## Co₂Sn₁₃ [P-1], Ge on the Sn site (Ge_Sn) (site 1 of 7), 1-in-26 replacement
MACE-MPA-0 (machine-learned potential) results
substitution energy: -0.07 eV

## PdTe2 [P-3m1], Ge substituting for Pd, 1 in 9
PBEsol results
remark: doubtful
density of states within about 0.4 eV of the Fermi level: 0.430 states/eV per atom

## CaMgAgGa [F-43m], (110) surface, 4.9 Å film
r²SCAN results
surface energy: 0.65 J/m²

## PtAuBi2 [R-3m], (11-20) surface, 4.0 Å film
r²SCAN results
mean distance to the nearest neighbour: 2.670 Å
distance between the film's outermost nuclei: 2.083 Å
shortest distance between two atoms: 2.641 Å

## Mg₂FeO₄ [Fddd], neutral O self-interstitial (Oᵢ), supercell of 28 atoms
PBEsol+SOC results
density of states within about 0.4 eV of the Fermi level: 0.378 states/eV per atom
net spin moment of the cell: 15.99 μB
largest spin moment on one atom: 3.390 μB
largest orbital moment on one atom, in size: 0.005 μB

## CaCuZnAl [R3m]
MGGAC results
density of states within about 0.4 eV of the Fermi level: 0.376 states/eV per atom

## BaSnS₃ [Pnma]
r²SCAN results
remark: doubtful: it includes the strain energy of another functional's geometry
formation energy: -1.28 eV per atom

## L12 Fe₃Ge
LDA results
density of states within about 0.4 eV of the Fermi level: 0.920 states/eV per atom
spin polarisation near the Fermi level: -53.18 %
largest spin moment on one atom: 2.220 μB
experiment: ordered moment = 2.2 μB (for Fe, magnetization and Mossbauer spectroscopy)

## Ag₃CuIn₃ [P6₃/mmc]
HSEsol results
calculated band gap: 0.00 eV

## BaCu₂Si [P6₃/mmc]
MACE-MPA-0 (machine-learned potential) results
shear modulus (Hill average): 26.96 GPa
Young's modulus (Hill average): 68.75 GPa
elastic constant C11: 142.4 GPa
elastic constant C12: 46.34 GPa
elastic constant C13: 15.56 GPa
elastic constant C33: 64.51 GPa

## La₂YSnN [P2/m], Zr on the Y site (Zr_Y), 1-in-6 replacement
PBEsol results
substitution energy: 0.66 eV

## MnPt5 [Cmmm], (100) surface, 7.7 Å film
LDA results
remark: doubtful: it includes the strain energy of another functional's geometry
surface energy: 2.72 J/m²

## Ba₂In₂Bi₂P [C2/m], Sn on the Bi site (Sn_Bi), 1-in-8 replacement
PBEsol results
density of states within about 0.4 eV of the Fermi level: 0.311 states/eV per atom

## Rb₂CdO₂(010) slab [Pbcn], 9.5 Å slab
SCAN results
calculated smallest direct gap: 1.302 eV

## Nb₅Pd₄As₄(110) slab [I4/m], 7.4 Å slab
HSE06 results
calculated band gap: 0.00 eV

## W₄C₃ [I4/mmm], Si on the C site (Si_C) (site 2 of 2), 1-in-15 replacement
r²SCAN results
density of states within about 0.4 eV of the Fermi level: 0.402 states/eV per atom